Calculated properties

oxygen (P42/mnm), at 3 GPa
functional: HISS
net magnetic moment μ: 1.00 μ_B/atom

PdBaSiGe2 (I4mm), +1% biaxial strain in the (100) plane
functional: r2SCAN+SOC
density of states N(E) averaged over approximately EF ± 0.2 eV: 0.379 states/eV per atom
energy relative to the unstrained structure: 1.593 meV/atom
avg. in-plane stress (+ = tension): 1.186 GPa

Pb5SnIr6 (R32)
functional: PET-OMAD-S (machine-learned potential)
polycrystalline transverse sound velocity: 1.617 km/s
Debye temperature from elastic constants: 198.3 K

MgZrSi (P-6m2), on the lattice of ZrZnSi
functional: AM05
density of states N(E) averaged over approximately EF ± 0.2 eV: 0.181 states/eV per atom
average band velocity magnitude at EF: 4.602 10⁵ m/s

wurtzite ZnTe (P63mc), +1.12% shear strain between [1-100] and [11-20]
functional: PET-OMat-S (machine-learned potential)
average κL at 300 K: 13.24 W/(m K)
in-plane (⊥ c) lattice thermal conductivity at 300 K: 13.17 W/(m K)
c-axis κ_lat at 300 K: 13.38 W/(m K)
isotopically pure lattice thermal conductivity κ_pure at 300 K, averaged over x, y and z: 13.66 W/(m K)
measured: unstrained ZnTe (F-43m): thermal conductivity = 18 W/(m K) (300 K); unstrained ZnTe (cubic, F-43m): thermal conductivity = 0.18 W/(cm K) (300 K)

HgMn2SeTe2 (Cm)
functional: GGA-PBEsol
remark: not the ground state
formation energy from the elements: -0.04 eV atom⁻¹

ordered Hf0.5Ti0.5Pd3Zn2 (I4/mmm)
functional: HSE06
remark: doubtful: the cell and its end members may not have kept one structure
enthalpy of mixing ΔH_mix from the P4/mmm end members TiPd3Zn2 and HfPd3Zn2: 21.71 meV/atom

MgCaScIn (F-43m)
functional: GGA-PBEsol
elastic stiffness constant C44: 49.43 GPa
ħω_p (directional average): 2.445 eV
directionally averaged resistivity–mean free path product: 27.27 10⁻¹⁶ Ω m²
Poisson's ratio (Hill): 0.234
polycrystalline longitudinal sound velocity: 4.827 km/s
polycrystalline transverse sound velocity: 2.843 km/s